compound & space group & case & functional & result & experiment \\
\hline
wadsleyite (Mg₂SiO₄) & Imma & (001) surface plane & DFT (r2SCAN) & surface energy σ 1.53 J/m² & - \\
CsZnCl₃ & C2/m & - & r2SCAN+rVV10 & density ρ 3.39 g/cm³; energy relative to the most stable decomposition products 12 meV atom⁻¹; E_coh per atom 3.11 eV atom⁻¹ & - \\
La₂Y₂O & P4/mmm & - & DFT (r2SCAN) & total magnetic moment per atom 0.00 μ_B/atom & - \\
Li₂ZnGeSe₄ & Pc & - & DFT (r2SCAN) & largest principal value of the r2SCAN BTE lattice thermal conductivity tensor at room temperature 4.70 W m-1 K-1 & - \\
PtCrSbO₆ & P4₂nm & - & r2SCAN+U & density ρ 7.91 g/cm³; energy relative to the most stable decomposition products 0 meV atom⁻¹ & - \\
CsCuScS₃ & Cmcm & - & r2SCAN+rVV10 & density ρ 3.93 g/cm³; energy relative to the most stable decomposition products 26 meV atom⁻¹; E_coh per atom 4.50 eV atom⁻¹ & - \\
chalcopyrite CdSnP₂ & I4̄2d & - & HSE06 with spin-orbit coupling where it matters, at 300 K & HSE06 hole DOS mass 0.44 m₀ & - \\
MgFe6Ge6 & P6/mmm & (0001) surface & DFT (r2SCAN) & E_vac − EF 5.06 eV & - \\
Sr₄As₂O & I4/mmm & - & DFT (PBEsol) & V/N 26.7 A^3/atom & - \\
CuCdGaS3 & Cm & - & r2SCAN+rVV10 & total magnetic moment per atom 0.00 μ_B/atom & - \\
TlGdSe₂ & R3̄m & - & DFT (r2SCAN) & maximum atomic magnetic moment μ_max 6.99 μ_B; net magnetization 0.00 T; energy of the lowest non-ferromagnetic order relative to the ferromagnetic state -3 meV per magnetic atom & - \\
SrLu2O4 & Pnma & (101) surface & DFT (r2SCAN) & surface energy σ 1.43 J/m² & - \\
Ru₂B₃ & P6₃/mmc & - & DFT (r2SCAN) & V/N 9.4 A^3/atom & volume 9.36 Å³/atom (diffraction) \\
Ta₂Nb₂C₃ & C2/m & - & DFT (r2SCAN) & bulk modulus 267 GPa & - \\
ZnBeGe₂N₄ & I4̄ & - & DFT (r2SCAN) & lattice contribution to the thermal conductivity along a at room temperature (Boltzmann transport, r2SCAN functional) 47.41 W m-1 K-1; lattice thermal cond. κ_latt ∥ b (T = 300 K, r2SCAN, Boltzmann eq.) 47.41 W m-1 K-1; c-axis lattice thermal conductivity at room temperature from the Boltzmann transport equation with r2SCAN 57.75 W m-1 K-1; Λ50 at room temperature (phonon BTE, r2SCAN) 203.5 nm; average LTC at room temperature excluding isotope scattering, from r2SCAN Boltzmann transport calculations 60.06 W m-1 K-1; four-phonon scattering fraction for heat-carrying modes at room temperature from the Boltzmann transport equation with r2SCAN 2.2 % & - \\
Ga₄GeSb₂Se & I4̄2m & - & r2SCAN's bands fitted to HSE06's (with spin-orbit coupling) & electronic band gap used (HSE06 hybrid functional, spin-orbit effects included) 0.51 eV & - \\